| crystal | symmetry | case | theory | remark | result | measured |
|---|---|---|---|---|---|---|
| ZrO2 | Ccce | Bi substituting for Zr, under +2% of biaxial strain in the (110) plane, 1 in 8 | r2SCAN | doubtful: it includes the strain energy of another functional's geometry | substitution energy E_sub 8.7 eV | - |
| SnSiO4 | P2 | neutral Li interstitial (Li_i), supercell of 36 atoms | PBEsol | - | displacement d_max of the most displaced host atom 0.494 angstrom | - |
| SnGe2SiO8 | Pmmm | - | rigid-ion Morse (force field) | - | θ_D from the mean sound velocity 739.3 K | - |
| IrWO4 | I41md | - | PW91 | - | mean density of states in a window of roughly ±0.4 eV centred on E_F 0.455 states/eV per atom | - |
| beta-AlNaO2 | - | (010) surface plane, 7.1 Å thick layer | AM05 | doubtful: it includes the strain energy of another functional's geometry | surface energy 1.5 J m-2 | - |
| PbSrPI | R3m | 2D form, 1-layer | HSE03 | - | theoretical lowest direct bandgap 1.556 eV | - |
| CuAl | R-3m | neutral antisite Al on the Cu sublattice (AlCu), 32-site supercell, μ_Cu at the Cu-rich limit | PET-OMat-S (machine-learned potential) | - | E_f 0.6 eV | - |
| WMoN2 | P3m1 | neutral Mo vacancy, 36-atom cell, from the pure elements | PET-OMat-S (machine-learned potential) | - | E_f 2.1 eV | - |
| MgZnSe2 | P63mc | - | PBE | - | m_e* 0.13 mₑ | - |
| rhombohedral GeSe | - | 2D form, number of layers: 5 | rSCAN | doubtful | electron work function 5.3 eV | GeSe (Pnma): work function 5.27 eV (photoemission) |
| AgGaOSe | R3m | - | PBE+D3(BJ) | - | mean density of states in a window of roughly ±0.4 eV centred on E_F 0.260 states/eV per atom | - |
| In3AsSb2 | Cm | neutral Sb vacancy, under +2.25% of biaxial strain in the (001) plane, 30-atom cell | PBEsol | - | theoretical gap between the highest occupied and lowest unoccupied levels 0.000 eV | - |
| 1T-PtSe2 | P-3m1 | - | r²SCAN+rVV10 | - | mean density of states in a window of roughly ±0.2 eV centred on E_F 0.194 states/eV per atom; Fermi velocity averaged over the Fermi surface 4.719 10⁵ m/s | - |
| MoSiC2 | P3m1 | (11-20) surface plane, 7.7 Å thick layer | LDA | doubtful: it includes the strain energy of another functional's geometry | surface energy 2.3 J m-2 | - |
| NbTiGe2 | Cmmm | - | PBEsol | - | mean density of states in a window of roughly ±0.2 eV centred on E_F 0.536 states/eV per atom; Fermi velocity averaged over the Fermi surface 4.190 10⁵ m/s; isotropic shear modulus μ (Hill approximation) 62.85 GPa; Young's modulus (Voigt–Reuss–Hill average) 164.9 GPa; Poisson's ratio (Voigt–Reuss–Hill average) 0.312; polycrystalline longitudinal sound velocity 5.567 km s⁻¹ | - |
| Al5ScN6 | R3 | neutral N vacancy (VN) (site 1 of 4), supercell of 24 atoms | rev-vdW-DF2 | doubtful: the moment doesn't fit the electron count, so bands are partly filled on this k-mesh | total magnetization of the cell 0.872 Bohr magnetons; maximum spin magnetic moment on a single atom 0.048 Bohr magnetons | - |